HSE06 predicts that ZrTiRu2Rh2Al2 (R3m) has a cell volume per atom of 14 Å³/atom.

r2SCAN gives Y2CF2 (P63mc) a cell volume per atom of 15 Å³/atom.

r2SCAN gives ScTi4C4O (P42/m, No. 84) a cell volume per atom of 10 Å³/atom.

r2SCAN+rVV10 predicts that Ba2Pb5Te2 (P4/nmm, No. 129) has a cell volume per atom of 37 Å³/atom.

r2SCAN gives BaCaMgWN4 (I-4, No. 82) a cell volume per atom of 16 Å³/atom.

vdW-DF-cx gives ReSeS (P-1) a cell volume per atom of 19 Å³/atom.

optB86b-vdW gives SbTeI (Pnma, No. 62) a cell volume per atom of 35 Å³/atom. In experiments on SbTeI (C2/m), the volume is 34.63 Å³/atom (diffraction).

r2SCAN+rVV10 gives Ca7Ge4Cl28 (P-1, No. 2) a cell volume per atom of 30 Å³/atom.

HSE06 gives HgGa2GeAs4 (I-42m, No. 121) a cell volume per atom of 24 Å³/atom.

r2SCANh gives Mg4Si3As6Te (R3, No. 146) a cell volume per atom of 24 Å³/atom.

HSEsol gives MgAuSeI (Pmc21) a cell volume per atom of 32 Å³/atom.

r2SCAN+U gives Cu2Ti3O8 (C2/m, No. 12) a cell volume per atom of 11 Å³/atom.

r2SCAN gives CsKI2 (P4/mmm) a cell volume per atom of 53 Å³/atom.

r2SCAN gives LaInN2 (R-3m, No. 166) a cell volume per atom of 15 Å³/atom.

r2SCAN+rVV10 predicts that CoNi2Be3 (P-3m1) has a cell volume per atom of 9 Å³/atom.

HSE06 predicts that Mn3GeO8 (Pmmm, No. 47) has a cell volume per atom of 9 Å³/atom.

r2SCAN+rVV10 predicts that K2ThCl6 (Pbcn, No. 60) has a cell volume per atom of 28 Å³/atom.

HSE06 predicts that Be2GeSiN4 (Pc, No. 7) has a cell volume per atom of 9 Å³/atom.

r2SCAN predicts that CaLaO(O2)F (Cm) has a cell volume per atom of 15 Å³/atom.

r2SCAN gives NaI (P63/mmc, No. 194) a cell volume per atom of 34 Å³/atom. In experiments on NaI (Fm-3m), the volume is 33.90 Å³/atom (diffraction).

r2SCAN gives Pd12O6BrCl11 (P21, No. 4) a cell volume per atom of 20 Å³/atom.

r2SCAN predicts that La3Al2I4 (P-3m1, No. 164) has a cell volume per atom of 37 Å³/atom.

PBEsol gives Sc3SnN (Pm-3m, No. 221) a cell volume per atom of 17 Å³/atom.

r2SCAN+rVV10 predicts that BiSb (I4mm) has a cell volume per atom of 33 Å³/atom.

r2SCAN predicts that Nb9V (R-3m, No. 166) has a cell volume per atom of 18 Å³/atom.

r2SCAN gives Ca2TaNbN4 (P2/m, No. 10) a cell volume per atom of 12 Å³/atom.

r2SCAN gives Y2Zr2N3 (C2/m, No. 12) a cell volume per atom of 16 Å³/atom.

r2SCAN gives YW2O6 (Pmc21, No. 26) a cell volume per atom of 13 Å³/atom.

r2SCAN+rVV10 gives Y2BiTe (P63/mmc, No. 194) a cell volume per atom of 30 Å³/atom.

r2SCAN predicts that TaNb5C6 (C2/m, No. 12) has a cell volume per atom of 11 Å³/atom.

r2SCAN gives Sr2DyTaO6 (P21/c, No. 14) a cell volume per atom of 14 Å³/atom.

r2SCAN gives Mo2OsAl4B2 (Cmmm, No. 65) a cell volume per atom of 12 Å³/atom.